SevenNet-l3i5+D3(BJ) (machine-learned potential) predicts that Sr₂TiN₂Br₂ [I4/mmm, tetragonal] has a volume of 19.6 Å³ per atom. MACE-MPA-0+D3(BJ) (machine-learned potential) predicts that stishovite (SiO2) [P42/mnm] (at 8 GPa) has a volume of 7.8 Å³ per atom. In the lab, SiO2 (P42/mnm) at ambient pressure shows a volume of 7.75 Å³/atom (diffraction). DFT-LDA predicts that klockmannite copper(II) selenide [P6₃/mmc, hexagonal] has a volume of 18.7 Å³ per atom. In experiments on it, the volume is 19.31 Å³/atom (diffraction). GGA-PBE gives PtIrSi₂ [Pmn2₁, orthorhombic] (+1% biaxial strain in the (001) plane) a volume of 15.1 Å³ per atom. TPSS predicts that PbCdS2 [R-3m] has a volume of 23.5 Å³ per atom. MACE-MPA-0 (machine-learned potential) gives MnVPAs [P3m1, trigonal] a volume of 13.8 Å³ per atom. GGA-PBEsol gives Hf2W [Cmmm] (+2.4% uniaxial strain along [010]) a volume of 19.1 Å³ per atom. MACE-MPA-0 (machine-learned potential) predicts that Sc₂TaVAl₂As₂ [Pm, monoclinic] (at 3 GPa) has a volume of 16.8 Å³ per atom. r²SCAN gives wurtzite cadmium sulfide [P6₃mc, hexagonal] a volume of 25.5 Å³ per atom. In experiments on it, the volume is 25.12 Å³/atom (diffraction). GGA-PBEsol gives Rb₂PdC₂ [P-3m1, trigonal] a volume of 25.7 Å³ per atom. As measured, it has a volume of 26.30 Å³/atom (diffraction). GGA-PBE gives AuInSe₂ [I4/mcm, tetragonal] a volume of 23.8 Å³ per atom. GGA-PBE predicts that GeSc₂SeTe₃ [Imm2, orthorhombic] (-3.6% biaxial strain in the (001) plane) has a volume of 26.9 Å³ per atom. MACE-MPA-0 (machine-learned potential) predicts that Sr2RuTiO6 [I4/m] has a volume of 12.5 Å³ per atom. GGA-PBEsol gives ordered Ge₀.₇₅Si₀.₂₅ [C2/m, monoclinic] a volume of 22.2 Å³ per atom. PET-OMat-S (machine-learned potential) predicts that TiAl [Pmmm] (Pmmm order) has a volume of 16.7 Å³ per atom. GGA-PBE gives VCrRh₂B₂ [P-62m, hexagonal] a volume of 10.7 Å³ per atom. PET-OMat-S (machine-learned potential) gives Ta5NbC2N4 [Cm] (+1.5% uniaxial strain along [001]) a volume of 11.8 Å³ per atom. GGA-PBEsol predicts that InGa₂As₂Sb [Imm2, orthorhombic] has a volume of 26.3 Å³ per atom. GGA-PBEsol predicts that Cd₂ZnS₂Se [Imm2, orthorhombic] (-2.4% uniaxial strain along [010]) has a volume of 23.7 Å³ per atom. GGA-PBE gives BaCa₂Ti₃O₉ [Cmmm, orthorhombic] (at 4.5 GPa) a volume of 11.9 Å³ per atom. DFT-LDA predicts that CsNaPdI2Br4 [I-4m2] has a volume of 30.6 Å³ per atom. PET-OMat-S (machine-learned potential) gives La₂RuAlO₆ [P4/mmm, tetragonal] (at 3 GPa) a volume of 11.6 Å³ per atom. GGA-PBEsol gives NiAs-type scandium monotelluride [P6₃/mmc, hexagonal] (started as NiAs type) a volume of 24.4 Å³ per atom. EAM (force field) predicts that Fe₄CoNi₃ [I4/mmm, tetragonal] has a volume of 11.3 Å³ per atom.